Computed values

[DFT (PBE)] Cu2AlSb (No. 31), ε_[001] = -1.5%, uniaxial: calculated band-gap energy = 0.00 eV
[rev-vdW-DF2] SrNaInHg (P4/nmm): calculated band-gap energy = 0.00 eV
[PW91] GaAlO3 (No. 161): calculated band-gap energy = 3.51 eV; vs experiment: GaAlO3 (alloy, R-3c): band gap 6.45 eV (film, XPS energy-loss onset)
[HSE06 hybrid DFT] stannite Cu2CdSnSe4, under 2 GPa: calculated band-gap energy = 0.37 eV; vs experiment: Cu2CdSnSe4 (stannite, I-42m) at ambient pressure: band gap 0.94 eV (direct)
[DFT (PBE)] Zr2NbN3 (Immm), -1.2% biaxial strain in the (001) plane: calculated band-gap energy = 0.00 eV
[DFT (PBEsol)] ZrC (No. 225), lattice parameters set to TiC values: calculated band-gap energy = 0.00 eV
[GW (G₀W₀@PBE)] Ga2AlP3 (No. 119), (001) in-plane biaxial strain of +1.5%: calculated band-gap energy = 2.00 eV
[PBE0] ε-In2S3, (0001) in-plane biaxial strain of +2.4% (remark: doubtful: the step to a band edge, which was taken from another method's bands, may not hold here): calculated band-gap energy = 1.59 eV; vs experiment: unstrained In2S3 (β, I41/amd): band gap 2.0 eV
[PBE+D3(BJ)] GeSi2N4 (P21/m), -3% biaxial strain in the (001) plane: calculated band-gap energy = 3.74 eV
[GW (G₀W₀@PBE)] ordered W0.5Mo0.5S1.5Se0.5 (No. 156), under uniaxial strain of -4.5% in the [0001] direction, other dimensions fixed: calculated band-gap energy = 0.90 eV
[mBJ] In3GaN4 (Pm), +1.2% shear strain between [010] and [100]: calculated band-gap energy = 1.11 eV
[revPBE] antiperovskite Sr3PbO: calculated band-gap energy = 0.00 eV
[GW (G₀W₀@PBE)] MgSnZn2O4 (No. 156): calculated band-gap energy = 0.77 eV
[DFT (PBE)] Lu2Ni3Si5 (No. 72), under uniaxial strain of +2% in the [010] direction, other dimensions fixed: calculated band-gap energy = 0.00 eV
[DFT (PBEsol)] Cs2FCl (No. 127), lattice parameters set to Cs2FBr values: calculated band-gap energy = 4.36 eV
[PBE+D3(BJ)] InTe (R3m): calculated band-gap energy = 0.25 eV; vs experiment: InTe (I4/mcm): band gap 0.22 eV (polycrystal, optical absorption)
[GW (G₀W₀@PBEsol)] GeSiN2O (No. 4), (100) in-plane biaxial strain of +0.75%: calculated band-gap energy = 5.63 eV
[DFT (PBEsol)] In2PAs (P3m1) (remark: doubtful: the gap is so narrow that the bands may be crossed or inverted): calculated band-gap energy = 0.06 eV
[DFT (PBE)] CaTaB4C4 (No. 83): calculated band-gap energy = 0.00 eV
[WC] InLiZnS2 (No. 119): calculated band-gap energy = 1.35 eV
[DFT-LDA] ordered GaTe0.25Se0.5S0.25 (No. 156), (0001) in-plane biaxial strain of -1.2%: calculated band-gap energy = 0.54 eV
[HSEsol] TiSiC2 (No. 156): calculated band-gap energy = 1.43 eV
[DFT (PBE)] ReSTe (F-43m), +4.5% shear strain between [001] and [110]: calculated band-gap energy = 0.00 eV
[r2SCAN meta-GGA] umangite (Cu3Se2), (001) in-plane biaxial strain of +2%: calculated band-gap energy = 0.00 eV
[DFT (PBEsol)] LuTa3O9 (No. 11): calculated band-gap energy = 3.40 eV
[vdW-DF-C09] cubic perovskite PbSnO3, ε_[001] = -2%, uniaxial: calculated band-gap energy = 1.17 eV; vs experiment: unstrained PbSnO3 (Fd-3m): band gap 2.8 eV (powder, UV-vis diffuse reflectance)
[PBE+rVV10L] WMo2S6 (No. 8), (001)-plane biaxial strain: +3%, cell clamped out of plane: calculated band-gap energy = 0.50 eV
[r2SCAN meta-GGA] zinc-blende AgBr, (001) in-plane biaxial strain of +1.5%: calculated band-gap energy = 1.46 eV; vs experiment: unstrained AgBr (Fm-3m): band gap 2.8 eV (probably from optical gap)
[DFT-LDA] GeBi2In2Te7 (P-3m1): calculated band-gap energy = 0.00 eV
[r2SCAN meta-GGA] CuNbO3 (R3c): calculated band-gap energy = 0.77 eV; vs experiment: CuNbO3 (C2/m): band gap 1.89 eV (powder, diffuse reflectance)
[B3LYP] Y3GaN4 (No. 166), lattice parameters set to Y3ScN4 values: calculated band-gap energy = 2.17 eV
[r2SCAN meta-GGA] Föppl-structure LiO: calculated band-gap energy = 2.70 eV; vs experiment: optical gap 3.0 eV (powder, 295 K, UV/Vis diffuse reflectance)